| compound | symmetry | system | functional | remark | result | experiment |
|---|---|---|---|---|---|---|
| rock-salt InSe | Fm-3m | +3% uniaxial strain along [001] | PET-OMAD-S (machine-learned potential) | without LO-TO splitting | highest optical phonon frequency at Γ 112 cm-1 | unstrained InSe (gamma (layered), R3m): highest zone-centre phonon 227 cm⁻¹ (Raman) |
| Mg2Pt | I4/mcm | - | SevenNet-l3i5 (machine-learned potential) | - | average volume per atom 19.1 Å^3/atom | - |
| CsNaSeF6 | #149 | (0001) biaxial strain, ε = +1% | DD-r2SCANH | - | calculated E$_{g}$^dir 8.653 eV | - |
| ScWN3 | P21/m | - | B3PW91 | - | calculated VBM–CBM gap 2.44 eV | - |
| InSeS | P21/c | - | PET-MAD-S 1.6 (machine-learned potential) | without LO-TO splitting | highest optical phonon frequency at Γ 342 cm-1 | - |
| CsRhSe2 | P-3m1 | - | PBEsol | - | average volume per atom 25.0 Å^3/atom | - |
| MoRh | P2$_{1}$/m, monoclinic | lattice parameters set to TaRh values | r2SCAN | - | near-Fermi-level density of states (DOS, window half-width ≈ 0.2 eV) 0.896 states/eV per atom; avg. Fermi velocity v$_{F}$ 4.309 10⁵ m/s; intraband plasma frequency ω$_{p}$ (isotropic average) 6.049 eV; (ρλ)_avg over directions 7.248 10⁻¹⁶ Ω m² | - |
| LiH4WNS4 | I-4 | - | SCAN+rVV10 | - | ΔH$_{f}$ -0.65 eV/atom | - |